First-principles data

[OFR2] Pt8Sb (C2/m): theoretical E_gap = 0.00 eV
[HSE06+D3] Ga2In5AlTe4Se4 (Pm): theoretical E_gap = 0.81 eV
[GW (G0W0@r2SCAN)] AgAlO2 (I-42d): theoretical E_gap = 2.44 eV [observed: AgAlO2 (Pna21): band gap 2.83 eV]
[HSEsol] Sn7In2 (P-31m): theoretical E_gap = 0.00 eV
[DFT (LDA)] V4GeSiN2(11-20) surface (P-6m2), 4.4 Å film: theoretical E_gap = 0.00 eV
[DFT-HSE06] VTiO3 (P21/m): theoretical E_gap = 0.00 eV
[GAM] Ru2NbTi(110) surface (P4/mmm), 6.5 Å film: theoretical E_gap = 0.00 eV
[DFT-HSE06] Ni3V(0001) surface (P63/mmc), 8.2 Å film: theoretical E_gap = 0.00 eV
[DFT-HSE06] SnInHf4 (P4/mcc): theoretical E_gap = 0.00 eV
[PBE0@PBE] HgK4P2(11-20) surface (R-3m), 8.4 Å film: theoretical E_gap = 1.59 eV
[DFT-HSE06] A-type lanthana: theoretical E_gap = 5.32 eV [observed: band gap 5.8 eV (hexagonal)]
[DFT-HSE06] In2SnBr2I2 (C2/m), (010) surface, 10.8 Å film: theoretical E_gap = 1.58 eV